DFT results

wurtzite BeO (P63mc) by HISS => calculated max. energy gap near E_F 10.85 eV, calculated energy separation between the highest filled and lowest empty states 10.85 eV; vs experiment: band gap = 10.6 eV (wurtzite)
yttrium germanide (Y5Ge3) (Fmmm), Ge-site Zn (9-fold site), 1/12 substitution by GGA-PBEsol => ΔE_sub 1.5 eV
Pb2MoO5 (C2/m) by HSE => lattice parameter a 14.33 Å, unit cell dimension b 5.869 Å, c 7.451 Å, β (conventional cell) 112.5 deg; vs experiment: a = 14.222, b = 5.785, c = 7.326 Å (single crystal, single-crystal X-ray diffraction, on the paper's own axes)
intermetallic Zn4Al, (10-11)-oriented film, around 10 Å thick, {733} surface in the parent cubic setting by HSE (remark: doubtful) => N(E) within ~0.2 eV of E_F 0.261 states/eV per atom
HfTiPt2Se8, sheet by AM05 (remark: doubtful) => ionization energy 5.3 eV
SrMgZn (P-6m2), (11-20) surface, 12.0 Å film by r²SCAN-L (remark: doubtful) => N(E) within ~0.2 eV of E_F 0.728 states/eV per atom
tin sulfide (Sn5S6) (C2/m), (0 1 0) slab, 11.2 Å thin film by MACE-MPA-0 (machine-learned potential) => surface energy per unit area 0.4 J/m²
AsGa2InN2 (Imm2) by r²SCAN+rVV10 => calculated energy band gap 0.0 eV
niobium vanadium carbide (Nb2V2C3) (C2/m), (0 0 1) slab, 5.0 Å thin film by SOGGA => N(E) within ~0.2 eV of E_F 0.736 states/eV per atom
intermetallic Pd4NiPt (P1) by GGA-PBEsol => total magnetic moment per atom 0.4 μB/atom
palladium silver sulfide (Pd2AgS3) (P-3m1), S-site Te, 1/18 substitution by HSE => calculated max. energy gap near E_F 0.421 eV, calculated energy separation between the highest filled and lowest empty states 0.421 eV
Ti2CrZn (P4/mmm), (110) surface, 8.7 Å film by TM => calculated energy band gap 0.0 eV
hafnium chromium zinc nitride (HfCr3Zn2N2) (Cm) by r²SCAN => mean interatomic distance between chromium and its 3 nearest neighbouring atoms 2.035 Å, mean interatomic distance between hafnium and its 3 nearest neighbouring atoms 2.176 Å
Br6K2RbSb (R3), neutral Rb vacancy, 40-atom host supercell, chemical potentials taken from the elemental phases by GGA-PBEsol => formation enthalpy 3.9 eV
Al2As3Ga3InSb3 (P1) by TASK => energy at which optical absorption first reaches 10 per micrometre 2.415 eV, reflectance (589 nm) 31.46 %, n(589 nm) 3.532, imaginary part of the refractive index at 589 nm 0.270, n(193 nm) 1.475, imaginary part of the refractive index at 193 nm 2.621
intermetallic LaZnGa3 (P21/m) by r²SCAN => bulk elastic modulus 71 GPa